Simulation summary

- Rb$_{2}$SnHg$_{2}$Te$_{4}$ (space group No. 12): HSE06 computed band gap E$_{g}$ 0.8 eV
- 3R-WS2 (space group R3m), -1.2% uniaxial strain along [1-100]: LDA computed band gap E$_{g}$ 1.0 eV; vs lab value: unstrained WS2 (3R, R3m): optical gap 2.07 eV
- InGa$_{2}$AlP$_{2}$As$_{2}$ (space group No. 8): evGW0@r²SCAN computed band gap E$_{g}$ 1.9 eV
- MnO (space group P63mc), on the lattice of CdO: TASK (remark: doubtful: so small a gap may close between the k-points) computed band gap E$_{g}$ 0.1 eV; vs lab value: unstrained MnO (Fm-3m): band gap 3.6 eV
- HgS (space group No. 59): LDA computed band gap E$_{g}$ 0.0 eV; vs lab value: HgS (hexagonal, P3121): band gap 2.0 eV (300 K)
- Rb$_{3}$NaH$_{4}$Po$_{4}$ (space group No. 44): r²SCAN (remark: doubtful: so small a gap may close between the k-points) computed band gap E$_{g}$ 0.0 eV
- PtTe2 (space group P-3m1), -1% uniaxial strain along [11-20]: r²SCAN-L computed band gap E$_{g}$ 0.0 eV; vs lab value: PtTe2 (layered 1T, P-3m1): band gap 0.5 eV (monolayer, scanning tunneling spectroscopy)
- atokite (Pd$_{3}$Sn): HSE06 computed band gap E$_{g}$ 0.0 eV
- Mg$_{2}$Pb$_{3}$S$_{3}$Se$_{2}$ (space group No. 166), (10-10) in-plane biaxial strain of -2%: r²SCAN+rVV10+SOC computed band gap E$_{g}$ 0.5 eV
- Rb$_{2}$ZnSnTe$_{4}$ (space group No. 121): r²SCAN+D3(BJ)-ATM computed band gap E$_{g}$ 1.0 eV
- Cd$_{7}$Se$_{2}$Te$_{5}$ (space group No. 12): r²SCAN computed band gap E$_{g}$ 0.0 eV; vs lab value: Cd7Se2Te5 (alloy, F-43m): band gap 1.39 eV (film, 295 K, band-edge)
- MgAu$_{2}$F$_{8}$ (space group No. 12), (001) in-plane biaxial strain of -3%: PBE0 computed band gap E$_{g}$ 4.6 eV